First-principles data

At the EAM (force field) level, AgAl (space group P-6m2) (+2.4% biaxial strain in the (0001) plane) (remark: doubtful: it relaxed to a cell whose proportions differ from the given one's by over 8%) shows a mean atomic volume of 17 Å^3/atom. Measurements on unstrained AgAl (R-3m) find a volume of 17.18 Å³/atom (diffraction). According to PET-OMat-S (machine-learned potential), monoclinic Ag5CuSn2 intermetallic (space group Pm, no. 6) (+0.5% uniaxial deformation along [100]) has a mean atomic volume of 19 Å^3/atom. According to MS2, hexagonal HfMg intermetallic (space group P-6m2, no. 187) has a mean atomic volume of 21 Å^3/atom. According to PET-OMAD-S (machine-learned potential), trigonal Si2GeSn (space group P3m1, no. 156) has a mean atomic volume of 24 Å^3/atom.